Computed values

1. Mg2Al2Se3Te2 (space group P-3m1): r2SCAN+D3(BJ) calculated smallest direct gap 2.617 eV
2. Cd2Zn3S2Te3 (space group R3m, no. 160): HSE06 calculated smallest direct gap 0.953 eV
3. Ca2CdTeO6 (space group Fm-3m, no. 225): mBEEF calculated smallest direct gap 2.323 eV [measured: Ca2CdTeO6 (P21/c): band gap = 3.9 eV (powder, diffuse reflectance)]
4. InGaP2 (space group P3m1, no. 156), -2.25% [1-100] uniaxial strain, lateral dimensions fixed: HSE06 calculated smallest direct gap 1.531 eV [measured: unstrained Ga0.5In0.5P (alloy, F-43m): band gap = 1.9 eV (298 K, direct, random alloy (disordered Ga/In))]
5. SrZnO2 (space group R-3m, no. 166), (10-10) in-plane biaxial strain of +1%: DD-RSH-CAM+SOC calculated smallest direct gap 6.105 eV [measured: SrZnO2 (Pnma): band gap = 3.95 eV (nanostructure, optical absorption edge)]
6. FrBe2BO3F2 (space group R32, no. 155): HSE06 calculated smallest direct gap 7.335 eV
7. PbO (space group P42/mnm, no. 136): B3LYP calculated smallest direct gap 0.981 eV [measured: PbO (P4/nmm): smallest direct gap = 2.84 eV (300 K, optical absorption)]
8. Hg4ZnS5 (space group I-4m2, no. 119), ε_[100] = +0.5%, uniaxial: HSE06 calculated smallest direct gap 0.751 eV, energy relative to the unstrained cell 0.108 meV/atom, uniaxial stress, positive in tension 0.282 GPa